GdNaSe2 (No. 166), (0001) biaxial strain, ε = -0.8% by PBEsol0 → maximum site-projected spin moment 7.029 Bohr magnetons, energy difference ΔE with respect to the unstrained lattice 1.053 meV/atom, mean in-plane stress σ_∥ (positive = tensile) -0.835 GPa
MnMgSe2 (No. 8) by rev-vdW-DF2 (remark: not the ground state) → maximum site-projected spin moment 4.286 Bohr magnetons
FeVSb (No. 194), +1.5% [1-100] uniaxial strain by PBEsol+SOC (remark: doubtful) → maximum site-projected spin moment 0.303 Bohr magnetons
zircon-type GdAsO4, +2.25% [110]/[001] shear strain by r²SCAN → maximum site-projected spin moment 6.935 Bohr magnetons, energy difference ΔE with respect to the unstrained lattice 1.251 meV/atom, τ_shear 1.313 GPa
MnNaSb (No. 129) by B3LYP → maximum site-projected spin moment 4.519 Bohr magnetons [observed: ordered moment 4.08 μB (for Mn, at 24 K, by neutron diffraction)]
Hg2Mn3S2Te3 (R3m), on the lattice of Hg2Zn3S2Te3 by HSE → maximum site-projected spin moment 4.569 Bohr magnetons
ReNbSeTe3 (No. 156) by MS2 (remark: doubtful: a missing or small moment may come from starting with too little spin, or none) → maximum site-projected spin moment 0.000 Bohr magnetons
MnScAgCl6 (No. 149), keeping the KScMnCl6 lattice by TASK → maximum site-projected spin moment 4.649 Bohr magnetons
ScGdO3 (No. 62), +2% [100] uniaxial strain by r²SCAN → maximum site-projected spin moment 6.917 Bohr magnetons, energy difference ΔE with respect to the unstrained lattice 3.759 meV/atom, σ (uniaxial, tension positive) 4.827 GPa
PtMnO4 (No. 2) by r2SCANh → maximum site-projected spin moment 2.997 Bohr magnetons
TbFCl2 (No. 15) by HSE → maximum site-projected spin moment 5.892 Bohr magnetons
NiCu2SiO4 (No. 10), +0.8% [001] uniaxial strain by PBE0 → maximum site-projected spin moment 1.711 Bohr magnetons, energy difference ΔE with respect to the unstrained lattice 0.553 meV/atom, σ (uniaxial, tension positive) 2.232 GPa
Fe2KIO6 (No. 146) by PBEsol+SOC → maximum site-projected spin moment 3.637 Bohr magnetons, maximum absolute local orbital moment 0.022 Bohr magnetons
CuZnSr2O4 (No. 38) by HISS → maximum site-projected spin moment 0.772 Bohr magnetons, ΔH_mix relative to SrZnO2 (Cmcm) and SrCuO2 (Cmcm) -4.534 meV/atom
Ge2NiF6 (No. 147) by r2SCAN+rVV10 → maximum site-projected spin moment 1.764 Bohr magnetons
TlVF3 (No. 221) by PBEsol+U → maximum site-projected spin moment 2.465 Bohr magnetons, VRH shear modulus G 29.23 GPa, Hill-averaged Young's modulus 78.26 GPa, frequency of the highest optical mode at Γ in the computed cell 507.5 1/cm, polycrystalline Poisson's ratio ν (Hill average) 0.339, polycrystalline longitudinal sound velocity 4.105 km s⁻¹